| Formula | Space group | System | measured | Method | Remark | Result |
|---|---|---|---|---|---|---|
| cadmium mercury zinc selenide (CdHg2Zn3Se6) | No. 8 | - | - | GGA-PBE | - | average volume per atom 27 Å³ per atom |
| Y2Sc2In2GaN7 | No. 44 | - | - | GGA-PBEsol | - | conduction-band effective mass 0.38 m₀ |
| tantalum tungsten molybdenum silicide (TaWMoSi6) | No. 42 | - | - | PET-MAD-S 1.6 (machine-learned potential) | - | average volume per atom 14 Å³ per atom |
| NbW3Te3SSe4 | - | free-standing 2D crystal | - | r²SCAN | - | electronic density of states near the Fermi level (within about 0.4 eV) 0.387 states/eV per atom; E_mix (reference: NbW3S4Se4 and NbW3Te4Se4 sheets of the same type) 2.344 meV per atom |
| KSn2AsBr2 | No. 187 | - | - | GGA-PBEsol | - | G_Hill 13.37 GPa; VRH Young's modulus 35.23 GPa; C11 42.40 GPa; C12 25.08 GPa; C13 23.82 GPa; C33 62.06 GPa |
| WMoGeSi3 | No. 38 | - | - | GGA-PBE | - | E_form -0.3 eV per atom |
| α-CsCl | No. 221 | - | volume 34.84 Å³/atom (diffraction) | PET-OMAD-S (machine-learned potential) | - | average volume per atom 34 Å³ per atom |
| Ag6AsPO8 | No. 195 | - | - | GGA-PBE | doubtful | electronic density of states near the Fermi level (within about 0.4 eV) 0.069 states/eV per atom |
| Ti4N4SO | No. 8 | - | - | GGA-PBEsol | - | average volume per atom 17 Å³ per atom |
| aluminum gallium nitride (AlGa5N6) | No. 157 | - | - | HSE06@PBE | - | calculated minimum direct energy gap 3.336 eV |
| ordered Sc0.5Al0.5N | No. 156 | (11-20) surface plane, 10.0 Å film | - | WC | - | ionisation energy 4.3 eV |
| Zr2CN | No. 166 | (11-20) surface plane, 9.8 Å film | - | GGA-PBE | - | workfunction 3.1 eV |
| MgZn5O6 | Cm | - | - | GGA-PBE | - | a-axis length 11.98 Å; b 3.289 Å; lattice parameter c 7.751 Å; volumetric mass density 5.027 g cm⁻³; ⟨d_NN⟩ 1.995 Å; conventional unit-cell parameter β 104.6 degrees |
| intermetallic NbW2 | No. 69 | (100) surface plane, 8.0 Å film | - | GGA-PBEsol | - | electronic density of states near the Fermi level (within about 0.2 eV) 1.017 states/eV per atom |
| hafnium molybdenum oxide (HfMoO5) | No. 31 | (100) surface plane, 7.7 Å film | - | GGA-PBEsol | - | γ_surf 0.3 J/m² |
| ordered Ga0.5Al0.5N | No. 166 | (11-20) surface plane, 5.8 Å film | - | GGA-PBEsol | - | ⟨d_NN⟩ 1.931 Å; height difference between the highest and lowest nuclei in the film 4.379 Å; smallest interatomic separation 1.902 Å |
| C | No. 166 | free-standing 2D crystal, 3 layers | - | rVV10 | doubtful: the cell's symmetry or starting geometry may have kept it from a lower structure | cleavage energy E_cl 0.4 J/m² |
| CaSiGe | R3m | - | - | LDA | - | average volume per atom 22 Å³ per atom |
| intermetallic ZrAl3 | No. 69 | - | - | GGA-PBEsol | doubtful: it relaxed to a cell whose proportions differ from the given one's by over 8% | electronic density of states near the Fermi level (within about 0.4 eV) 0.284 states/eV per atom |
| trigonal LiNbO3 | - | (11-20) surface plane, 7.7 Å film | LiNbO3 (R3c): electron affinity 1.5 eV | GGA-PBEsol | - | electron affinity χ 4.3 eV |
| Pb2Sn4S3Se3 | No. 6 | - | - | r²SCANh | - | calculated largest gap near E_F 1.449 eV; calculated energy separation between the highest filled and lowest empty states 1.449 eV |
| MoAsF | No. 160 | free-standing 2D crystal, 3 layers | - | PBE+D3(BJ) | doubtful | ionisation energy 5.7 eV |
| cubic ZrN | - | (001) surface plane, 11.4 Å film | - | GGA-PBEsol | - | γ_surf 1.6 J/m² |
| α-Mg3Bi2 | - | - | Mg3Bi2 (amorphous): optical gap 0.42 eV (film, annealed at 200 K, 40.4 at.% Bi, optical absorption) | SCAN | - | calculated bandgap energy 0.0 eV |
| NiAs-type SnCu | No. 194 | (10-10) surface plane, 3.5 Å film | - | PET-OMAD-S (machine-learned potential) | - | γ_surf 0.8 J/m² |
| ordered ZnS0.5Se0.5 | No. 160 | (11-20) surface plane, 5.8 Å film | - | HSE06@PBE | - | electron affinity χ 3.4 eV |
| MgSiTe3 | No. 160 | bismuth incorporated on the silicon sublattice (Bi_{Si}), 1 in 7 | - | LDA | doubtful: it includes the strain energy of another functional's geometry | substitution energy 0.0 eV |
| Cu | Fm-3m | (001) surface, 10.9 Å film | work function 4.59 eV (fcc, single crystal, (001) face) | GGA-PBEsol | - | workfunction 4.6 eV |
| GaAlNP | No. 160 | - | - | GGA-PBE | - | a-axis length 3.549 Å; lattice parameter c 17.54 Å |
| MnAsO4 | No. 63 | - | MnAsO4 (P21/c): volume 11.89 Å³/atom (293 K, diffraction) | MACE-MPA-0 (machine-learned potential) | - | average volume per atom 13 Å³ per atom |
| Ru2ClBr5 | Amm2 | S substituting for Br (site 3 of 3), 20% S | - | PBE+D3(BJ) | - | electronic density of states near the Fermi level (within about 0.4 eV) 0.682 states/eV per atom |
| tantalum oxide (Ta2O5) | No. 65 | (010) surface plane, 19.4 Å film | - | GGA-PBE | - | ionisation energy 5.6 eV |